First-principles data

SiO2(01-11) (P3221)/BAs(110) (F-43m) heterointerface by r2SCAN+rVV10 with HSE06 band edges -> valence-band offset (film minus the substrate) -3.75 eV, conduction-band offset (film minus the substrate) 2.36 eV
θ-CuAl2 in I4/mcm by DFT-r2SCAN -> modulus of rigidity (G) 43 GPa, Young modulus 114 GPa [observed: shear modulus 41.4 GPa (4.2 K, ultrasonic pulse-echo), Young's modulus 109.9 GPa (theta phase, 4.2 K, pulse-echo-overlap ultrasound)]
ZnTe(110) (F-43m)/SrSe(100) (Fm-3m) heterointerface by r2SCAN+rVV10 with HSE06 band edges -> valence-band offset (film minus the substrate) 0.508 eV, conduction-band offset (film minus the substrate) -0.398 eV
ZrO2(101) (P42/nmc) deposited on InOF(011) (Fddd) by r2SCAN+rVV10 -> ideal work of separation 1.98 J/m^2, shortest interfacial contact distance 2.09 Å, interfacial dipole 0.829 eV